Simulation summary

HfZr3S8 (Pmm2) was studied in revPBE, where its theoretical E_g (direct) equals 0.992 eV.

Within LDA, TiAl (P-6m2) (-1% biaxial strain in the (0001) plane) is found to have a volume per atom of 15.5 Å3/atom.

TaMo4 (Fmmm) was studied in WC, where its volume per atom equals 15.9 Å3/atom.

Within AM05, FeNi (No. 166) is found to have a density of electronic states g(E) within roughly 0.2 eV on either side of the Fermi level of 0.907 states/eV per atom, a mean Fermi speed of 3.496 10⁵ m/s, a spin polarisation in the vicinity of the Fermi level of -46.35 %, a largest atomic spin magnetic moment of 2.394 Bohr magnetons and a total energy with respect to the CsCl structure type of -93.85 meV/atom. As measured, FeNi (alloy, Fm-3m) has an ordered moment of 2.6 μB (for Fe, neutron diffuse scattering).

Mn2Ta2O7 (No. 227) (moments aligned ferromagnetically) was studied in r²SCAN, where its largest atomic spin magnetic moment equals 4.617 Bohr magnetons.

Within PBE, tetragonal perovskite PbTiO3 (+1% biaxial strain in (001), no Poisson relaxation) is found to have an energy relative to the unstrained structure of 1.815 meV/atom and an average in-plane stress (tensile positive) of 2.408 GPa.

Within PBEsol, Cd3BiPAs2 (No. 187) is found to have a theoretical E_g of 0.00 eV.

SiGe5 (No. 119) (at p = 4.5 GPa) was studied in GFN1-xTB (tight binding) (remark: without LO-TO splitting), where its ω_max(Γ) equals 352 1/cm.

Within r²SCAN, Ti2NiAl3 (Pmm2) is found to have a density of electronic states g(E) within roughly 0.4 eV on either side of the Fermi level of 0.709 states/eV per atom.

double perovskite LiLa2TaO6 was studied in PBEsol, where its unit-cell edge length a equals 5.584 Å, its unit cell dimension b equals 5.759 Å, its lattice parameter c equals 9.645 Å, its density equals 7.339 g/cm3, its nearest-neighbor distance averaged over all atoms equals 2.079 Å and its ∠(a, c) of the conventional cell equals 125.0 °. Measurements on it find a = 5.621, b = 5.776 Å (powder X-ray diffraction, on the paper's own axes).

Within PET-OMat-S (machine-learned potential), CrB-type YbSi (remark: without LO-TO splitting) is found to have an ω_max(Γ) of 339 1/cm.

wurtzite InP (P63mc) (+1.5% uniaxial strain along [0001]) was studied in revPBE (remark: without LO-TO splitting), where its ω_max(Γ) equals 302 1/cm. Experiment gives unstrained InP (zinc blende, F-43m) a highest zone-centre phonon of 302 cm⁻¹ (confocal micro-Raman).